Calculations on BaV3O8 in P21/m with r2SCAN+U yield a Debye velocity v<sub>D</sub> of 3.01 km s⁻¹, a longitudinal sound velocity along the fastest direction of 6.44 km s⁻¹, a minimum acoustic velocity v<sub>min</sub> over all propagation directions of 1.79 km s⁻¹, a characteristic acoustic impedance of the polycrystalline material of 22.4 MRayl and a minimum lattice thermal conductivity at 300 K (Cahill model) of 0.94 W/mK.
Calculations on Li<sub>4</sub>Ca<sub>3</sub>Si<sub>2</sub>N<sub>6</sub> in C2/m, no. 12 (temperature: 300, mass of: Ca, mass: 7.0) with Boltzmann equation in the hybrid HSE06, with Ca's mass set to 7 yield a ⟨κ<sub>l</sub>⟩ (300 K, BTE, HSE06, one element assigned a different mass) of 6.89 W/mK, a maximum directional κ<sub>lat</sub> at T = 300 K from the phonon BTE with HSE06 force constants and an artificial mass for one element of 7.29 W/mK, a lattice thermal conductivity along the least conductive direction at 300 K (BTE, HSE06, atomic mass of one element changed) of 6.57 W/mK, a phonon thermal conductivity anisotropy (highest/lowest direction) at 300 K from the Boltzmann equation in HSE06, with mass substitution on one element of 1.11, a HSE06-BTE mean phonon thermal conductivity κ<sub>ph</sub> at 300 K with no isotope disorder and the mass of one element substituted of 6.95 W/mK and a HSE06-BTE average phonon linewidth normalized by frequency at 300 K with mass substitution on one element of 2.12 %.
With HSEsol, we obtain for Li<sub>2</sub>Tl<sub>2</sub>GeTe<sub>4</sub> in Ibam, no. 72 an average volume per atom of 30.4 Å^3/atom.
Calculations on zirconium oxide in P4<sub>2</sub>/nmc, no. 137 with a fit to the RPA's screening (on r2SCAN's bands) yield a screening parameter μ of 1.49 Å⁻¹.
Calculations on LaPt<sub>5</sub> in P6/mmm, no. 191 (start: r²SCAN) with G0W0 from r2SCAN yield a hot-electron lifetime at 2 eV (G0W0) of 12.0 fs, an electron IMFP at 2 eV (G0W0) of 3.6 nm, a τ<sub>h</sub> at 2 eV (G₀W₀) of 4.9 fs, an inelastic scattering length of holes at 2 eV in the G0W0 approximation of 1.1 nm and an electron IMFP at 5 eV (G0W0) of 1.5 nm.
With HSE06 hybrid DFT, we obtain for Sn<sub>2</sub>MoO<sub>6</sub> in P2<sub>1</sub>/c, no. 14 a calculated minimum direct energy gap of 1.88 eV and a crystal density of 6.70 g/cm^3.
With r2SCAN+rVV10, we obtain for strontium fluorosilicate in R-3m, no. 166 an average volume per atom of 11.4 Å^3/atom.
With optB86b-vdW, we obtain for Y3Th2 in R-3m a crystal density of 7.72 g/cm^3, a decomposition energy (negative if stable) of 37 meV atom⁻¹ and an electronic DOS g(E<sub>F</sub>) of 1.42 per eV per atom.
Calculations on a (211) slab of L21 Ni<sub>2</sub>TaAl (spin-unpolarized) with r2SCAN meta-GGA yield a surface energy γ of 2.51 J/m2.
With r2SCAN meta-GGA, we obtain for Ba<sub>2</sub>TeF<sub>2</sub> in I4/mmm, no. 139 a net magnetic moment μ of 0.00 Bohr magnetons per atom.
Calculations on a (110) slab of Al<sub>2</sub>SeS<sub>2</sub> in I4<sub>1</sub>md, no. 109 with r2SCAN meta-GGA yield a VBM depth below vacuum of 6.04 eV.
With r2SCAN+rVV10, we obtain for a (512) slab of Ga<sub>5</sub>As<sub>3</sub>Te<sub>3</sub> in Cm, no. 8 a surface energy γ of 0.65 J/m2.
Calculations on Tl2CoF5 in P4/mmm with r2SCAN meta-GGA yield a calculated minimum direct energy gap of 0.53 eV.
Calculations on TiWC<sub>2</sub> in R-3m, no. 166 with r2SCAN meta-GGA yield an E<sub>f</sub> of -0.50 eV per atom.
Calculations on Bi<sub>12</sub>RuO<sub>20</sub> in I23, no. 197 with HSE06 hybrid DFT yield a calculated minimum direct energy gap of 2.06 eV, a crystal density of 9.01 g/cm^3 and a decomposition energy (negative if stable) of 46 meV atom⁻¹.
With PBE0, we obtain for SrCu<sub>2</sub>O<sub>2</sub> in I4<sub>1</sub>/amd, no. 141 a net magnetic moment μ of 0.00 Bohr magnetons per atom.
With r2SCAN, with independent particles, we obtain for Ti<sub>3</sub>GeN in Cmcm, no. 63 (gap: HSE06) a thickness for OD 3 at 193 nm of 50 nm, a n (film, λ = 193 nm) of 2.03 and a film extinction coefficient at 193 nm of 2.09.
Calculations on Ta<sub>3</sub>O<sub>8</sub> in Pmma, no. 51 with r2SCAN meta-GGA (remark: the magnetic order is undecided) yield a net magnetic moment μ of 0.09 Bohr magnetons per atom.
Calculations on CoP2O6 in C2/c with r2SCAN+U (remark: the magnetic order is undecided) yield a maximum atomic magnetic moment μ<sub>max</sub> of 2.64 μB, a J<sub>s</sub> of 0.16 T and an E(lowest non-FM order) − E(FM) of -1 meV per magnetic atom.
With HSE06 hybrid DFT, we obtain for Ca3Nb2O8 in Cmce a calculated electronic band gap of 6.24 eV.
Calculations on Mn<sub>2</sub>Ga<sub>3</sub> in P4<sub>1</sub>32, no. 213 with r2SCAN meta-GGA yield a maximum atomic magnetic moment μ<sub>max</sub> of 3.64 μB, a J<sub>s</sub> of 0.00 T, a Fermi-level spin polarization magnitude of 0.00 % and an E(lowest non-FM order) − E(FM) of -60 meV per magnetic atom.
Calculations on FePO4 in Cmcm with r2SCAN+U yield a shear elastic modulus of 73 GPa and a Young's modulus E of 180 GPa.
With r2SCAN+U, we obtain for triclinic cobalt(II) metavanadate an average volume per atom of 11.1 Å^3/atom. As measured, it has a volume of 11.04 Å³/atom (diffraction).
Calculations on the (211) surface of tetragonal Mo5Si3 in I4/mcm with r2SCAN meta-GGA yield a work function φ of 4.56 eV.